Calculated properties

MACE-MPA-0 (machine-learned potential) gives Ca1 Cu4 P2 (R-3m) (same cell size and shape as CaCu₄As₂) (remark: without LO-TO splitting) a highest Γ-point phonon frequency of 252 1/cm.
HSEsol predicts that CsLiMnTe2 (I-4m2) (remark: not the ground state; without LO-TO splitting) has a highest Γ-point phonon frequency of 319 1/cm.
DFT-PBEsol gives Ir2 Nb1 Ru1 (P4/mmm) (remark: without LO-TO splitting) a highest Γ-point phonon frequency of 189 1/cm.
DFT-r2SCAN gives Mg1 O3 Sn1 (C2/m) (remark: without LO-TO splitting) a highest Γ-point phonon frequency of 703 1/cm.
DFT-PBEsol gives M-type LuTaO₄ (remark: without LO-TO splitting) a highest Γ-point phonon frequency of 809 1/cm.
DFT-HSE06 predicts that Ga2 La1 Sc1 (P4/mmm) (+0.5% uniaxial strain parallel to [001]) (remark: without LO-TO splitting) has a highest Γ-point phonon frequency of 203 1/cm.
PET-OMAD-S (machine-learned potential) gives Ag2 Sc1 Zn1 (Fm-3m) (remark: without LO-TO splitting) a highest Γ-point phonon frequency of 223 1/cm.
DFT-r2SCAN predicts that Ge7 Pb3 Si4 (R3m) (remark: without LO-TO splitting) has a highest Γ-point phonon frequency of 385 1/cm.
DFT-r2SCAN predicts that C54 TiSi2 (Fddd) (remark: without LO-TO splitting) has a highest Γ-point phonon frequency of 438 1/cm.
DFT-r2SCAN gives ordered Ta₀.₆Nb₀.₄ (R-3m) (remark: without LO-TO splitting) a highest Γ-point phonon frequency of 185 1/cm.
DFT-PBEsol gives Br1 I2 Li2 Na1 (I4/mmm) (at p = 1 GPa) (remark: without LO-TO splitting) a highest Γ-point phonon frequency of 191 1/cm.
DFT-HSE06 gives Pd3Zn (Pm-3m) (remark: without LO-TO splitting) a highest Γ-point phonon frequency of 218 1/cm.
PET-OMat-S (machine-learned potential) gives Cl4 Cs2 In1 Tl1 (P2/m) (same cell size and shape as Cs₂TlInBr₄) (remark: without LO-TO splitting) a highest Γ-point phonon frequency of 116 1/cm.
GFN1-xTB (tight binding) predicts that beta1-Ni₃Si (-1% uniaxial strain parallel to [110]) (remark: without LO-TO splitting) has a highest Γ-point phonon frequency of 162 1/cm.
HSE12 gives Al1 C1 Hf2 (R3m) (remark: without LO-TO splitting) a highest Γ-point phonon frequency of 625 1/cm.
DFT-r2SCAN predicts that fluorite CdF₂ (-0.75% uniaxial strain parallel to [111]) (remark: without LO-TO splitting) has a highest Γ-point phonon frequency of 315 1/cm. When unstrained CdF2 (Fm-3m) is measured, the highest zone-centre phonon is 315 cm⁻¹ (300 K, Raman scattering).